First-principles data

We ran r2SCAN meta-GGA on the (100) facet of Ca7BaF16 [Fm-3m] and found that its surface energy is 1.09 J/m2.
When InBF4 [Pnma] is calculated with r2SCAN meta-GGA, the hole self-trapping energy is 2.006 eV and the depth of the self-trapped hole's level is 4.19 eV.
We ran r2SCAN+rVV10 on CuCaSb [P6_3/mmc] and found that its shear modulus is 41 GPa and its Young's modulus is 101 GPa.
When In2AgLiS4 [I-4] is calculated with HSE06 hybrid DFT, the calculated band gap is 2.40 eV.
We ran r2SCAN+U on V9O22 [P-1] and found that its density is 3.53 g/cm³.
When the (010) facet of Al4PbCaO8 [Imm2] is calculated with r2SCAN meta-GGA, the surface energy is 1.43 J/m2.
When RhSbSe [P2_13] is calculated with HSE06 hybrid DFT, the complexity factor of the holes in HSE06 is 6.3, the hole mass in HSE06, in the lightest direction is 0.34 mₑ, the hole mass in HSE06, in the heaviest direction is 0.34 mₑ, the least vertical distance from the holes' band to the next, near its edge, in HSE06 is 0.35 eV, the assured complexity factor of the holes in HSE06 is 6.3 and the assured density-of-states mass of the holes in HSE06 is 1.15 mₑ.
When V2BaO6 [C222] is calculated with r2SCAN+rVV10, the bulk modulus is 61 GPa. In the lab, it shows a bulk modulus of 50 GPa (powder X-ray diffraction in a diamond anvil cell below 4 GPa).
We ran the study of adsorption in HSE06+D4 (starting from r2SCAN's structures) on the (001) surface of Ruddlesden-Popper Sr2TiO4 [I4/mmm] and found that its adsorption energy of Cl by HSE06+D4 is 0.30 eV.
We ran r2SCAN meta-GGA on the (11-1) facet of Bi7Al8WB16O48 [C2] and found that its surface energy is 0.93 J/m2.
We ran r2SCAN meta-GGA on HgCu2S3 [Imm2] and found that its density is 5.94 g/cm³, its energy above competing phases is 45 meV/atom and its states at Fermi level is 0.60 per eV per atom.
We ran r2SCAN+rVV10 on the (0001) facet of In3Zr5Si [P6_3/mcm] and found that its surface energy is 1.91 J/m2.